DFT results

Formula & Symmetry & Case & Method & Remark & Result & expt. \\
\hline
Al1 O5 Sr1 V1 & C2/c & neutral Sr-site vacancy, 32-atom supercell & hybrid DFT (HSE06) & - & theoretical largest energy gap near the Fermi level 1.958 eV; theoretical energy gap between occupied and unoccupied states 0.000 eV; cell spin magnetic moment 2 μB; largest atomic spin magnetic moment 0.775 μB & - \\
Al1 Cr1 S4 Zn1 & Imma & - & HISS & - & theoretical largest energy gap near the Fermi level 2.705 eV; theoretical energy gap between occupied and unoccupied states 2.705 eV; largest atomic spin magnetic moment 2.973 μB & - \\
hafnium germanate & I41/a & - & DSH & - & theoretical largest energy gap near the Fermi level 7.432 eV; theoretical energy gap between occupied and unoccupied states 7.432 eV & - \\
Al1 As4 Ga1 In2 & P3m1 & - & hybrid DFT (HSE06) & - & theoretical largest energy gap near the Fermi level 0.724 eV; theoretical energy gap between occupied and unoccupied states 0.724 eV & - \\
α-As2Te3 & C2/m & Be substituting for As (6-fold site), 1 in 12 & hybrid DFT (HSE06) & - & theoretical largest energy gap near the Fermi level 0.754 eV; theoretical energy gap between occupied and unoccupied states 0.000 eV & undoped As2Te3 (monoclinic, C2/m): band gap = 1.0 eV (0 K) \\
Al1 In3 N4 & Pmn21 & neutral N-site vacancy (site 2 of 4), 32-atom supercell & r2SCAN+D4 & - & theoretical largest energy gap near the Fermi level 1.120 eV; theoretical energy gap between occupied and unoccupied states 0.000 eV & - \\
iron(III) niobate & C2/m & substitutional S impurity at the O site (site 2 of 4), 1 of 24 replaced & B3LYP & not the ground state & theoretical largest energy gap near the Fermi level 2.315 eV; theoretical energy gap between occupied and unoccupied states 2.315 eV; cell spin magnetic moment 30 μB; largest atomic spin magnetic moment 4.094 μB & undoped FeNbO4 (alloy, Pbcn): band gap = 2.08 eV (photoelectrochemical spectral response) \\
lutetium oxyorthosilicate & P21/c & substitutional Cu impurity at the Si site, 1 of 4 replaced & hybrid DFT (HSE06) & - & theoretical largest energy gap near the Fermi level 3.464 eV; theoretical energy gap between occupied and unoccupied states 1.526 eV; cell spin magnetic moment 3 μB; largest atomic spin magnetic moment 1.098 μB & undoped Lu2SiO5 (C2/c): optical gap = 6.6 eV (8 K) \\
Ba2 I6 K1 Tl1 & R3 & neutral I-site vacancy (site 1 of 2), 30-atom supercell & DSH & - & theoretical largest energy gap near the Fermi level 3.176 eV; theoretical energy gap between occupied and unoccupied states 1.981 eV; cell spin magnetic moment 1 μB; largest atomic spin magnetic moment 0.221 μB & - \\
SrBi2O6 & P-31m & - & GW (G₀W₀@r2SCAN) & - & theoretical largest energy gap near the Fermi level 3.144 eV; theoretical energy gap between occupied and unoccupied states 3.144 eV & optical gap = 2.0 eV (diffuse reflectance) \\
fergusonite yttrium niobate & C2/c & substitutional K impurity at the Y site, 1 of 4 replaced & hybrid DFT (HSE06) & - & theoretical largest energy gap near the Fermi level 2.705 eV; theoretical energy gap between occupied and unoccupied states 0.214 eV; cell spin magnetic moment 2 μB; largest atomic spin magnetic moment 0.468 μB & undoped YNbO4 (C2/c): optical gap = 4.3 eV (luminescence excitation spectrum) \\
potassium trichloride & P-1 & substitutional I impurity at the Cl site (4-fold site), 1 of 24 replaced & rev-vdW-DF2 & - & theoretical largest energy gap near the Fermi level 1.857 eV; theoretical energy gap between occupied and unoccupied states 1.857 eV & - \\
B2 S5 Sr2 & P1 & substitutional Sb impurity at the S site (site 5 of 5), 1 of 20 replaced & sX-LDA & - & theoretical largest energy gap near the Fermi level 1.189 eV; theoretical energy gap between occupied and unoccupied states 1.189 eV; cell spin magnetic moment 1 μB; largest atomic spin magnetic moment 0.579 μB & - \\
Ge3 O8 Sn1 & P2/m & substitutional N impurity at the O site (site 3 of 4), 1 of 32 replaced & hybrid DFT (HSE06) & - & theoretical largest energy gap near the Fermi level 3.232 eV; theoretical energy gap between occupied and unoccupied states 3.232 eV; cell spin magnetic moment 1 μB; largest atomic spin magnetic moment 0.746 μB & - \\
Bi2SSe2 & C2/m & Ge substituting for Bi, 1 in 14 & GW (G₀W₀@r2SCAN) & doubtful & theoretical largest energy gap near the Fermi level 0.258 eV & - \\
thortveitite-type scandium pyrogermanate & - & substitutional Ga impurity at the Ge site, 1 of 6 replaced & DSH & - & theoretical largest energy gap near the Fermi level 4.510 eV; theoretical energy gap between occupied and unoccupied states 1.903 eV; cell spin magnetic moment 1 μB; largest atomic spin magnetic moment 0.770 μB & - \\
Bi2 O6 Sr1 Zr1 & R3 & neutral Bi on the Sr site, 40-atom supercell & r2SCAN0 & doubtful & theoretical largest energy gap near the Fermi level 2.537 eV & - \\
rock-salt lithium iodide & - & - & AM05 & - & theoretical largest energy gap near the Fermi level 4.275 eV; theoretical energy gap between occupied and unoccupied states 4.275 eV & band gap = 5.9 eV \\
C2 Cd1 Co1 O6 & R-3 & - & DFT (r2SCAN) & - & theoretical largest energy gap near the Fermi level 1.577 eV; theoretical energy gap between occupied and unoccupied states 1.577 eV & - \\
potassium tetrafluorozincate & I4/mmm & substitutional S impurity at the F site (6-fold site), 1 of 20 replaced & DFT-PBEsol & - & theoretical largest energy gap near the Fermi level 3.478 eV; theoretical energy gap between occupied and unoccupied states 0.119 eV & - \\
Ag2 In2 S3 Te1 & C2 & substitutional As impurity at the S site (site 2 of 2), 1 of 12 replaced & HISS & - & theoretical largest energy gap near the Fermi level 1.177 eV; theoretical energy gap between occupied and unoccupied states 1.177 eV; cell spin magnetic moment 1 μB; largest atomic spin magnetic moment 0.397 μB & - \\
Cu1 Te3 Ti1 Tl1 & P-1 & neutral Te on the Ti site, 36-atom supercell & TPSSh & doubtful & theoretical largest energy gap near the Fermi level 0.532 eV; theoretical energy gap between occupied and unoccupied states 0.532 eV & - \\
Lu2Te3 & Fddd & - & DFT-PBEsol & - & theoretical largest energy gap near the Fermi level 0.259 eV; theoretical energy gap between occupied and unoccupied states 0.259 eV & - \\
I5 In4 Tl1 & Immm & neutral interstitial Cu atom, 30-atom supercell & DFT-PBEsol & - & theoretical largest energy gap near the Fermi level 0.962 eV; theoretical energy gap between occupied and unoccupied states 0.000 eV & - \\
tetradymite-type Sb2SeTe2 & R-3m & substitutional Lu impurity at the Sb site, 1 of 14 replaced & optB88-vdW & doubtful & theoretical largest energy gap near the Fermi level 0.338 eV; theoretical energy gap between occupied and unoccupied states 0.338 eV & undoped Sb2SeTe2 (R-3m): band gap = 0.34 eV (296 K, optical transmission) \\
F5 Fr1 Mn1 Rb1 & Pmmm & substitutional Fe impurity at the Mn site, 1 of 4 replaced & hybrid DFT (HSE06) & - & theoretical largest energy gap near the Fermi level 3.947 eV; theoretical energy gap between occupied and unoccupied states 3.947 eV; cell spin magnetic moment 1 μB; largest atomic spin magnetic moment 4.238 μB & - \\
Cd1 Te4 Zn3 & P-4m2 & neutral Zn on the Cd site, 32-atom supercell & PBEsol0 & - & theoretical largest energy gap near the Fermi level 2.461 eV; theoretical energy gap between occupied and unoccupied states 2.461 eV & - \\
Al1 Ga1 S1 Te1 & P3m1 & - & DD-r2SCANH & - & theoretical largest energy gap near the Fermi level 2.053 eV; theoretical energy gap between occupied and unoccupied states 2.053 eV & - \\
Co1 La1 Na1 O6 W1 & P21/m & - & PBE0 & - & theoretical largest energy gap near the Fermi level 3.731 eV; theoretical energy gap between occupied and unoccupied states 3.731 eV; largest atomic spin magnetic moment 2.686 μB & - \\
As6 Ga7 In1 P2 & Cmm2 & neutral As-site vacancy (site 2 of 3), 32-atom supercell & hybrid DFT (HSE06) & doubtful: a missing or small moment may come from starting with too little spin, or none & theoretical largest energy gap near the Fermi level 0.365 eV; theoretical energy gap between occupied and unoccupied states 0.000 eV; cell spin magnetic moment 0.000 μB; largest atomic spin magnetic moment 0.000 μB & - \\
Cs4 K1 Rb1 Sb2 & P-6m2 & neutral Sb-site vacancy (next to 8 Cs and 3 Rb), 32-atom supercell & B3PW91 & doubtful & theoretical largest energy gap near the Fermi level 0.758 eV; theoretical energy gap between occupied and unoccupied states 0.758 eV; cell spin magnetic moment 1 μB & - \\
Ba1 Se4 Sr1 Ti1 & P21/m & substitutional Zr impurity at the Ti site, 1 of 4 replaced & r2SCAN+D3(BJ) & - & theoretical largest energy gap near the Fermi level 2.100 eV; theoretical energy gap between occupied and unoccupied states 2.100 eV & - \\